Co1 Mn2 Ni3 in P2/m, using the CoNi3Al2 cell parameters
functional: optB88-vdW
density of electronic states g(E) within roughly 0.2 eV on either side of the Fermi level: 0.885 states/eV per atom
spin polarisation in the vicinity of the Fermi level: -10.23 %
maximum local spin moment: 3.225 Bohr magnetons

Al1 In2 Mg1 in I-4m2, biaxially strained by +3% in the (001) plane
functional: LAK
density of electronic states g(E) within roughly 0.2 eV on either side of the Fermi level: 0.377 states/eV per atom
mean magnitude of the group velocity on the Fermi surface: 13.06 10⁵ m/s
direction-averaged in-plane stress σip (positive for tension): 1.376 GPa

B2 Hf1 Zr1 in Amm2
functional: HSE
density of electronic states g(E) within roughly 0.2 eV on either side of the Fermi level: 0.392 states/eV per atom
mean magnitude of the group velocity on the Fermi surface: 5.495 10⁵ m/s

ω-Ti, -2.4% uniaxial deformation along [1-100]
functional: HSE
remark: doubtful: the average over energy may be far from the value at the Fermi level itself, and can even change the other way
density of electronic states g(E) within roughly 0.2 eV on either side of the Fermi level: 0.446 states/eV per atom

Ca1 Cu2 Ni1 in R3m
functional: DFT-LDA
density of electronic states g(E) within roughly 0.2 eV on either side of the Fermi level: 0.431 states/eV per atom
mean magnitude of the group velocity on the Fermi surface: 5.712 10⁵ m/s

C1 Mo1 W1 in P-3m1
functional: MS1
density of electronic states g(E) within roughly 0.2 eV on either side of the Fermi level: 0.464 states/eV per atom

Nb1 Ta1 Ti1 in P3m1
functional: TASK
density of electronic states g(E) within roughly 0.2 eV on either side of the Fermi level: 1.260 states/eV per atom
mean magnitude of the group velocity on the Fermi surface: 3.387 10⁵ m/s

Ag4 In1 La1 in Cmmm
functional: r²SCAN+SOC
density of electronic states g(E) within roughly 0.2 eV on either side of the Fermi level: 0.450 states/eV per atom

B1 Ir1 in P6_3/mmc
functional: r²SCAN+SOC
density of electronic states g(E) within roughly 0.2 eV on either side of the Fermi level: 0.147 states/eV per atom

Co1 Ni1 Zn1 Zr1 in F-43m, uniaxial [111] strain of +1%, laterally clamped
functional: GGA-PBEsol
density of electronic states g(E) within roughly 0.2 eV on either side of the Fermi level: 0.837 states/eV per atom
mean magnitude of the group velocity on the Fermi surface: 3.110 10⁵ m/s
strain-induced change in total energy: 1.068 meV/atom
uniaxial stress (+ tensile, − compressive): 2.554 GPa

Al1 Fe1 Mn1 W1 in F-43m, biaxially strained by +2% in the (001) plane
functional: BEEF-vdW
density of electronic states g(E) within roughly 0.2 eV on either side of the Fermi level: 0.228 states/eV per atom
mean magnitude of the group velocity on the Fermi surface: 2.033 10⁵ m/s
strain-induced change in total energy: 14.08 meV/atom
direction-averaged in-plane stress σip (positive for tension): 8.834 GPa

Ag1 Al1 F6 Rb1 in C2
functional: GGA-PBEsol
remark: doubtful: the average over energy may be far from the value at the Fermi level itself, and can even change the other way
density of electronic states g(E) within roughly 0.2 eV on either side of the Fermi level: 0.689 states/eV per atom

B4 Nb1 in Immm, using the CrB4 cell parameters
functional: r²SCAN
density of electronic states g(E) within roughly 0.2 eV on either side of the Fermi level: 0.242 states/eV per atom

Al3 Co2 Ir1 in P4/mmm
functional: DFT-LDA
density of electronic states g(E) within roughly 0.2 eV on either side of the Fermi level: 0.447 states/eV per atom
maximum local spin moment: 0.000 Bohr magnetons

Hf1 Se2 Te2 Zr1 in P2/m
functional: rev-vdW-DF2
density of electronic states g(E) within roughly 0.2 eV on either side of the Fermi level: 0.163 states/eV per atom

Au2 Mg1 Sr1 in P4/mmm, using the CaMgAu2 cell parameters
functional: MS-B86bl
density of electronic states g(E) within roughly 0.2 eV on either side of the Fermi level: 0.436 states/eV per atom

Au1 Cu1 Hf1 Zn1 in F-43m
functional: r²SCAN+SOC
density of electronic states g(E) within roughly 0.2 eV on either side of the Fermi level: 0.344 states/eV per atom
mean magnitude of the group velocity on the Fermi surface: 5.992 10⁵ m/s

BaLaTi2O6 in P4/mmm
functional: GGA-PBEsol
density of electronic states g(E) within roughly 0.2 eV on either side of the Fermi level: 0.257 states/eV per atom
VRH shear modulus G: 103.6 GPa
E_VRH: 262.9 GPa
elastic stiffness coefficient c11: 334.7 GPa
elastic stiffness coefficient c12: 119.2 GPa
elastic stiffness coefficient c13: 110.9 GPa

Ba1 Mn2 Sb2 in I4/mmm, +2% uniaxial deformation along [100]
functional: MS-B86bl
remark: not the ground state
density of electronic states g(E) within roughly 0.2 eV on either side of the Fermi level: 0.727 states/eV per atom
spin polarisation in the vicinity of the Fermi level: -35.93 %
maximum local spin moment: 3.764 Bohr magnetons
expt.: Ba1 Mn2 Sb2 (I4/mmm): ordered moment = 3.83 μB (for Mn, at 6 K, by neutron diffraction, on a single crystal)

As3 Cu1 Hf2 in P-4m2, using the CuHf2Sb3 cell parameters
functional: r²SCAN
density of electronic states g(E) within roughly 0.2 eV on either side of the Fermi level: 0.375 states/eV per atom

Cu1 Ga1 La1 Ni1 in R3m, +3% uniaxial deformation along [1-100]
functional: DFT-LDA
density of electronic states g(E) within roughly 0.2 eV on either side of the Fermi level: 0.705 states/eV per atom
mean magnitude of the group velocity on the Fermi surface: 3.869 10⁵ m/s

Ge1 Mn5 in P-3m1
functional: r²SCAN
density of electronic states g(E) within roughly 0.2 eV on either side of the Fermi level: 0.650 states/eV per atom
spin polarisation in the vicinity of the Fermi level: -35.69 %
maximum local spin moment: 3.773 Bohr magnetons

Al2 C1 Y6 in Fm-3m, using the Y6Al2O cell parameters
functional: optB88-vdW
density of electronic states g(E) within roughly 0.2 eV on either side of the Fermi level: 0.645 states/eV per atom

Ge1 Pd1 Si1 in P-62m
functional: HSE
density of electronic states g(E) within roughly 0.2 eV on either side of the Fermi level: 0.408 states/eV per atom

As1 Ni2 P1 Rh2 in P4mm
functional: r²SCAN
density of electronic states g(E) within roughly 0.2 eV on either side of the Fermi level: 0.138 states/eV per atom
ħω_p (directional average): 3.294 eV
basal-plane Drude plasma energy ħω_p: 3.449 eV
free-carrier plasma energy in the c direction: 2.959 eV
⟨ρλ⟩ (orientational average): 29.33 10⁻¹⁶ Ω m²
ab-plane ρ × λ: 26.51 10⁻¹⁶ Ω m²

Nb4 Ta3 in I4/mmm
functional: r²SCAN+D3(BJ)
density of electronic states g(E) within roughly 0.2 eV on either side of the Fermi level: 1.401 states/eV per atom

rock-salt TiN in Fm-3m, +2.4% biaxial strain in the (111) plane
functional: r²SCAN-L
density of electronic states g(E) within roughly 0.2 eV on either side of the Fermi level: 0.458 states/eV per atom
mean magnitude of the group velocity on the Fermi surface: 6.469 10⁵ m/s
strain-induced change in total energy: 18.36 meV/atom
direction-averaged in-plane stress σip (positive for tension): 12.79 GPa

La3 S1 Te2 in P-3m1, pressure: 2 GPa
functional: DFT-LDA
density of electronic states g(E) within roughly 0.2 eV on either side of the Fermi level: 0.622 states/eV per atom

As1 Ni1 Te1 in P3m1
functional: DFT-LDA
density of electronic states g(E) within roughly 0.2 eV on either side of the Fermi level: 0.420 states/eV per atom
mean magnitude of the group velocity on the Fermi surface: 7.625 10⁵ m/s

Au5 Pt1 in P4/mmm
functional: HSEsol
density of electronic states g(E) within roughly 0.2 eV on either side of the Fermi level: 0.267 states/eV per atom

Ca1 In4 La1 in Imm2, -1% uniaxial deformation along [100]
functional: rVV10
density of electronic states g(E) within roughly 0.2 eV on either side of the Fermi level: 0.568 states/eV per atom

C4 Nb1 Ta2 Ti1 in P4/mmm
functional: BLYP
remark: doubtful
density of electronic states g(E) within roughly 0.2 eV on either side of the Fermi level: 0.352 states/eV per atom